Simulation summary

Task: estimate the r2SCAN result for antifluorite dirhodium phosphide.
Answer: volume 14 Å³/atom
Measurements on it find a volume of 13.85 Å³/atom (diffraction).

Q: What does r2SCAN give for Y4Rh7Ge6 (Cmmm)?
A: The volume is 17 Å³/atom.

Task: estimate the r2SCAN result for Cu2MoO3 (P3).
Answer: volume 13 Å³/atom

Q: What does r2SCAN give for BaNi2N2 (I4/mcm, No. 140)?
A: The volume is 16 Å³/atom.